Q: What does PET-OMat-S (machine-learned potential) give for tetragonal ZrZnBi in I4/mmm?
A: The volume is 23 Å³ per atom.

Q: What does MS-B86bl give for orthorhombic PtSn2 in Pnnm?
A: The volume is 23 Å³ per atom.
As measured, PtSn2 (Fm-3m) has a volume of 22.19 Å³/atom (diffraction).

Q: What does GGA-PBEsol give for monoclinic NaTlFe2Se4 in C2?
A: The volume is 24 Å³ per atom.

Task: estimate the PBEsol0+SOC result for tetragonal MgHg2ZnS4 in I-42m.
Answer: volume 23 Å³ per atom